Calculated properties

According to DFT (PBE), orthorhombic Co₂Fe₂MnNi₇ (Pmmm) has an atomic volume of 11.2 Å³/atom.
At the DFT (PBE) level, tetragonal BaO₂PbS (P4/mmm) (at 3 GPa) shows an atomic volume of 19.7 Å³/atom.
At the PET-MAD-S 1.6 (machine-learned potential) level, monoclinic HfIr₂NiSi₄ (Pm) shows an atomic volume of 14.5 Å³/atom.
According to DFT (PBE), trigonal Pb₆S₅Se (P3̄m1) has an atomic volume of 27.5 Å³/atom.
At the PET-OMat-S (machine-learned potential) level, monoclinic ordered Ta₀.₅Nb₀.₅N (Pm) (uniaxial strain ε = -2% along [100]) shows an atomic volume of 11.6 Å³/atom.
According to MACE-MPA-0 (machine-learned potential), wurtzite SZn (P6₃mc) (initially wurtzite) has an atomic volume of 20.3 Å³/atom. Measurements on it find a volume of 19.81 Å³/atom (diffraction).
According to DFT (PBE), SrHfO2F2 (R3m) has an atomic volume of 13.6 Å³/atom.
At the PET-OMAD-S (machine-learned potential) level, tetragonal ordered Hf₀.₅Zr₀.₅O₂ (P4̄m2) ((001) biaxial strain, ε = +1.2%) shows an atomic volume of 11.2 Å³/atom.
At the SCAN level, cubic CuNi₂Sn (F4̄3m) (at 8 GPa) shows an atomic volume of 12.3 Å³/atom. Measurements on CuNi2Sn (Fm-3m) at ambient pressure find a volume of 13.05 Å³/atom (diffraction).
According to PET-OMat-S (machine-learned potential), Cr2NbMoN4 (P3m1) (+1% biaxial strain in the (0001) plane) has an atomic volume of 9.6 Å³/atom.
At the MACE-MPA-0 (machine-learned potential) level, hexagonal AuCdNd (P6₃/mmc) shows an atomic volume of 24.5 Å³/atom.
At the PET-OMat-S (machine-learned potential) level, monoclinic AlO₈ScTa₂ (P2) (at 12 GPa) shows an atomic volume of 10.5 Å³/atom.
According to MACE-MPA-0 (machine-learned potential), orthorhombic NbSi₆TaW (Fmm2) has an atomic volume of 14.1 Å³/atom.
At the MACE-MPA-0 (machine-learned potential) level, tetragonal PbS₅Sn₄ (I4/mmm) (uniaxial strain ε = -1% along [110]) shows an atomic volume of 25.4 Å³/atom.
According to MACE-MPA-0 (machine-learned potential), orthorhombic O₈RuTiV₂ (Imm2) has an atomic volume of 10.6 Å³/atom.
According to DFT (PBEsol), Bi3Sb2Te5 (R-3m) (-1% uniaxial strain along [0001]) has an atomic volume of 30.9 Å³/atom.